{"formula": "InIrMgZr", "sg": "F-43m, #216", "case": "-1.5% equibiaxial strain in (001)", "xc": "LDA", "volume per atom [Å³ per atom]": 17.0}
{"formula": "SrCaZrPbO6", "sg": "R3", "case": "-1.6% uniaxial strain along [1-100]", "xc": "PBEsol", "volume per atom [Å³ per atom]": 13.9}
{"formula": "Mo3V5", "sg": "Pmm2, #25", "xc": "PBEsol", "volume per atom [Å³ per atom]": 13.8}
{"formula": "hafnium germanate", "sg": "Pmn2_1, #31", "xc": "MACE-MPA-0 (machine-learned potential)", "volume per atom [Å³ per atom]": 10.8, "experimental value": "HfGeO4 (I41/a): volume = 10.34 Å³/atom (diffraction)"}
{"formula": "MgS4Se2Zn5", "sg": "P3m1, #156", "xc": "PBEsol", "volume per atom [Å³ per atom]": 20.7}
{"formula": "Al2As2InN", "sg": "Cm, #8", "case": "under 8 GPa", "xc": "r2SCAN+SOC", "volume per atom [Å³ per atom]": 17.9}
{"formula": "WC-type molybdenum monophosphide", "case": "+1.5% equibiaxial strain in (11-20)", "xc": "PET-OMat-S (machine-learned potential)", "volume per atom [Å³ per atom]": 14.8, "experimental value": "unstrained MoP (P-6m2): volume = 14.35 Å³/atom (diffraction)"}
{"formula": "Mg2La3Zn", "sg": "Cmmm", "xc": "PET-OMat-S (machine-learned potential)", "volume per atom [Å³ per atom]": 29.5}